Crystal	Space group	Case	Method	Result	expt.
monoclinic SrSnTa2O8	No. 15	no spin	r2SCAN+rVV10	atomic volume 13 Å³ per atom	-
monoclinic PdTiS2	No. 11	-	r2SCAN+rVV10	formation energy per atom -1.1 eV/atom	-
rhombohedral MoTe	No. 166	-	r2SCAN+rVV10	magnetic moment 0.0 Bohr magnetons per atom	-
cubic PbPo (lead polonide)	No. 225	(210) slab	r2SCAN+rVV10	surface energy γ 0.4 J m⁻²	-
triclinic As2TeS2	No. 2	-	r2SCAN+rVV10	mass density 3.98 g/cc; formation energy with respect to competing phases 44 meV atom⁻¹; E_coh 3.04 eV/atom	-
chalcopyrite lithium gallium telluride	No. 122	-	DFT-HSE06	theoretical band gap 2.5 eV	band gap 2.31 eV (chalcopyrite)
rhombohedral CoAlO3	No. 148	-	r2SCAN+U	theoretical band gap 3.1 eV	-
triclinic Ti2SnO5	No. 2	-	r2SCAN+rVV10	magnetic moment 0.0 Bohr magnetons per atom	-
rhombohedral Sr12Pb4Po3Te13	No. 160	-	HSE06 with spin-orbit coupling	minimum direct gap minus fundamental gap from HSE06 with spin-orbit coupling 0.04 eV; HSE06 energy gap without minus with spin-orbit interaction 1.28 eV	-
trigonal La4AsO2	No. 147	-	r2SCAN+rVV10	magnetic moment 0.0 Bohr magnetons per atom	-
monoclinic CaSmNiFeO6	No. 4	-	r2SCAN+U	formation energy per atom -2.4 eV/atom	-
triclinic MgSc2O4	No. 2	-	r2SCAN+U	magnetic moment 0.0 Bohr magnetons per atom	-
tetragonal RhVO4 (rhodium vanadate)	No. 109	-	DFT-r2SCAN	atomic volume 10 Å³ per atom	-
CeCoB4	Pbam	-	DFT-r2SCAN	shear modulus 158.8 GPa; elastic modulus 376 GPa	-
bixbyite indium(III) oxide	-	-	DFT-r2SCAN	atomic volume 13 Å³ per atom	volume 12.94 Å³/atom (diffraction)
cubic FeIr	No. 221	-	DFT-r2SCAN	shear modulus 98 GPa; elastic modulus 261 GPa	-
triclinic B28C3	No. 1	-	DFT-r2SCAN	atomic volume 7 Å³ per atom	-
triclinic P2O2Te	No. 1	-	r2SCAN+rVV10	atomic volume 19 Å³ per atom	-
monoclinic Al2Se3 (aluminum selenide)	No. 9	-	DFT-r2SCAN	shear modulus 23 GPa; elastic modulus 56 GPa	-
tetragonal RuAl2Sn4	No. 123	-	DFT-r2SCAN	formation energy per atom -0.1 eV/atom	-
Ta4Ge	I-4	-	DFT-r2SCAN	theoretical band gap 0.0 eV	-
FeGa2Ge	P42/mnm	-	DFT-r2SCAN	largest site-resolved magnetic moment 1.11 Bohr magnetons; magnetization 0.18 T; abs(P(E_F)) 91 %; E(lowest non-FM order) − E(FM) 19 meV per magnetic atom	-
orthorhombic SrCuIn5	No. 63	-	DFT-r2SCAN	atomic volume 26 Å³ per atom	-
monoclinic Rb5K4Pt2C4I5	No. 5	-	DFT-HSE06	theoretical minimum direct band gap 1.58 eV	-
tetragonal thallium indium diselenide	No. 140	-	r2SCAN, of the electrons alone, at long wavelengths	RI 2.903; birefringence 0.151	refractive index 2.99 (at 1150 nm, in the basal plane, Sellmeier fit to earlier ellipsometry data)
cubic FeI3 (iron(III) iodide)	No. 227	-	r2SCAN+U+rVV10	theoretical band gap 0.4 eV	-
PtAu2ZrO5	Pnma	-	r2SCAN+rVV10	formation energy per atom -1.4 eV/atom	-
NiPd2Au	P4/mmm	u: 4.7, double counting: fixed, kelvin: 600	PBEsol+DMFT at 600 K with U = 4.7 eV and a fixed double counting	proportion of states on the magnetic ions at the poorer edge of the DMFT band gap, defined as 0 if the gap is absent or set by a broad band 0.00 %	-
hexagonal YNiSi	No. 187	-	DFT-PBEsol	bulk modulus K 108 GPa	-
triclinic Li2MgCdHfO5	No. 1	-	DFT-r2SCAN	bulk modulus K 131 GPa	-
rhombohedral Si5O(PO4)6 (silicon oxide phosphate)	No. 148	-	DFT-HSE06	theoretical minimum direct band gap 7.85 eV	-
tetragonal tungsten bronze Sr3Nb5O15	-	(210) slab	DFT-r2SCAN	surface energy γ 1.0 J m⁻²	-